First-principles data

| compound | symmetry | case | theory | remark | result | experiment |
|---|---|---|---|---|---|---|
| MnV2Te4 | Cm | - | PET-OMat-S (machine-learned potential) | doubtful: it relaxed to a cell whose proportions differ from the given one's by over 8% | Hill-averaged shear modulus GH 24.52 GPa; Hill Young's modulus EH 61.38 GPa; νH 0.252; longitudinal sound velocity vl (polycrystalline) 3.396 km s⁻¹; aggregate shear-wave velocity VS 1.957 km s⁻¹; ΘD (elastic) 222.1 K | - |
| Ta5Mn4Ni | P4/mmm | - | MS1 | - | calculated energy gap 0.0 eV | - |
| CrCuO2 | P63/mmc, No. 194 | biaxially strained by -0.75% in the (0001) plane | PBEsol | - | lattice parameter a 2.942 Å; c lattice constant 11.36 Å; density ρ 5.754 g/cc; average nearest-neighbor distance 1.871 Å; minimum first-shell coordination distance d_min of Cr 1.973 Å; maximum first-shell Cr–neighbour separation r_max 1.973 Å | unstrained CrCuO2 (P63/mmc): a = 2.974, c = 11.4 Å (diffraction) |
| Cu2HgBaP2 | P-3m1, No. 164 | - | HSE06 | doubtful: it includes the strain energy of another functional's geometry | formation energy per atom -0.3 eV atom⁻¹ | - |
| Zn5Pb3S6Te2 | P3m1, No. 156 | - | r2SCAN+rVV10+SOC | - | calculated energy gap 0.0 eV | - |
| ScHfIn4 | F-43m | - | PBEsol | - | formation energy per atom -0.1 eV atom⁻¹ | - |
| Pt10GaTiP2 | I4/mmm, No. 139 | - | optPBE-vdW | - | atomic volume 16 Å³ per atom | - |
| PtWGe | Pnma, No. 62 | - | r2SCAN | - | νH 0.370; longitudinal sound velocity vl (polycrystalline) 4.516 km s⁻¹; aggregate shear-wave velocity VS 2.053 km s⁻¹; ΘD (elastic) 278.1 K | - |
| YbLiTe2 | Fd-3m, No. 227 | - | PET-OMat-S (machine-learned potential) | - | Hill-averaged shear modulus GH 20.50 GPa; Hill Young's modulus EH 51.42 GPa; highest zone-center phonon frequency of the computed cell 207.7 cm^-1; total-energy difference E − E(ordered R-3m) 0.592 meV per atom; νH 0.254; longitudinal sound velocity vl (polycrystalline) 3.112 km s⁻¹ | - |
| A-Dy2O3 | - | lattice fixed to that of Pm2O3 | HSE06 | doubtful | calculated energy gap 5.0 eV | unstrained Dy2O3 (Ia-3): band gap 5.0 eV |
| Cs2SCl2Br4 | I4/mmm, No. 139 | - | r2SCAN | - | CBM effective mass 0.52 mₑ | - |
| MgSr2H6 | P-3m1, No. 164 | [11-20] axis strained uniaxially by -1% | HSE06 | doubtful | orientationally averaged effective hole mass (harmonic average) 0.787 mₑ | - |
| PdSrCl6 | R-3, No. 148 | - | LDA | - | lowest optical phonon frequency at Γ (imaginary shown as negative) 72.86 cm^-1 | - |
| Zn3Rh2MgSi2 | P3m1, No. 156 | - | PBEsol | - | density of electronic states g(E) within roughly 0.2 eV on either side of the Fermi level 0.188 states/eV per atom | - |
| HfScCu2Si2 | P21/m | -2.4% biaxial strain in the (100) plane | PET-OMAD-S (machine-learned potential) | - | energy difference ΔE with respect to the unstrained lattice 13.75 meV per atom; average in-plane stress (tensile positive) -6.379 GPa | - |
| TiNi2Pd | P4/mmm | - | r2SCAN | - | ΘD (elastic) 475.5 K | - |